{"compound": "LiGaSTe", "space_group": "#6", "method": "PET-OMat-S (machine-learned potential)", "remark": "doubtful: the cell's symmetry or starting geometry may have kept it from a lower structure", "atomic volume [Å3/atom]": 26.0}
{"compound": "Ca2CrO4", "space_group": "#139", "system": "+3% biaxial strain in the (001) plane", "method": "MACE-MPA-0 (machine-learned potential)", "atomic volume [Å3/atom]": 12.6}
{"compound": "BiTaSe4", "space_group": "#65", "method": "DFT (PBE)", "atomic volume [Å3/atom]": 28.9}
{"compound": "CdZnS2", "space_group": "#156", "system": "+3% biaxial strain in the (10-10) plane", "method": "vdW-DF-C09", "atomic volume [Å3/atom]": 22.9}
{"compound": "CaCdSn2", "space_group": "#123", "system": "+2.4% biaxial strain in the (001) plane", "method": "PET-OMat-S (machine-learned potential)", "atomic volume [Å3/atom]": 26.9}
{"compound": "Ge4SSe3", "space_group": "#4", "system": "-2.4% uniaxial strain along [010]", "method": "rev-vdW-DF2", "atomic volume [Å3/atom]": 22.6}
{"compound": "CsKPb2Cl6", "space_group": "#123", "method": "PET-OMat-S+D3(BJ) (machine-learned potential)", "atomic volume [Å3/atom]": 35.9}
{"compound": "MnBiO4", "space_group": "Cmcm", "method": "rSCAN", "atomic volume [Å3/atom]": 11.6}
{"compound": "NiAg4", "space_group": "#12", "method": "DFT (LDA)", "atomic volume [Å3/atom]": 14.9}
{"compound": "TaVCSi", "space_group": "R3m", "system": "+1.5% biaxial strain in the (0001) plane", "method": "DFT (PBE)", "atomic volume [Å3/atom]": 13.2}
{"compound": "PbFe2ZrO6", "space_group": "#146", "method": "SevenNet-l3i5 (machine-learned potential)", "atomic volume [Å3/atom]": 12.6}
{"compound": "MgZnO2", "space_group": "#166", "method": "RPBE", "atomic volume [Å3/atom]": 10.2}
{"compound": "Sc2Pt8GaSb", "space_group": "R3m", "system": "at 3 GPa", "method": "DFT (PBEsol)", "atomic volume [Å3/atom]": 17.1}
{"compound": "WF3", "space_group": "R-3c", "method": "DFT (PBE)", "remark": "doubtful: it relaxed to a cell whose proportions differ from the given one's by over 8%", "atomic volume [Å3/atom]": 14.4}
{"compound": "Ge3Si3N8", "space_group": "#9", "method": "PET-MAD-S 1.6 (machine-learned potential)", "atomic volume [Å3/atom]": 11.4}
{"compound": "Mg2CeCu9", "space_group": "#194", "system": "-3% biaxial strain in the (11-20) plane", "method": "DFT (LDA)", "atomic volume [Å3/atom]": 13.2}
{"compound": "PbSbO3", "space_group": "Fm-3m", "method": "MACE-MPA-0 (machine-learned potential)", "remark": "doubtful", "atomic volume [Å3/atom]": 15.1}
{"compound": "InGaN2", "space_group": "#156", "system": "+0.75% biaxial strain in the (0001) plane", "method": "DFT (r2SCAN)", "atomic volume [Å3/atom]": 13.6}
{"compound": "PZT 50/50 (Pb2ZrTiO6)", "space_group": "#123", "method": "DFT (PBEsol)", "atomic volume [Å3/atom]": 13.2}
{"compound": "Ge3Hf3N8", "space_group": "Pm", "method": "DFT (PBEsol)", "atomic volume [Å3/atom]": 14.4}
{"compound": "Mg3SeTe2", "space_group": "#156", "system": "-1% biaxial strain in the (0001) plane", "method": "r²SCAN+D4", "atomic volume [Å3/atom]": 30.4}
{"compound": "wurtzite cadmium selenide", "space_group": "#186", "system": "+1.6% biaxial strain in the (11-20) plane", "method": "PET-OMAD-S (machine-learned potential)", "atomic volume [Å3/atom]": 28.6, "measured": "unstrained CdSe (P63mc): volume 28.05 Å³/atom (diffraction)"}
{"compound": "Li2AsPS6", "space_group": "Cm", "system": "+2% biaxial strain in the (100) plane", "method": "PET-OMat-S+D3(BJ) (machine-learned potential)", "atomic volume [Å3/atom]": 20.4}
{"compound": "GeSiC2", "space_group": "#160", "method": "SevenNet-l3i5 (machine-learned potential)", "atomic volume [Å3/atom]": 11.3}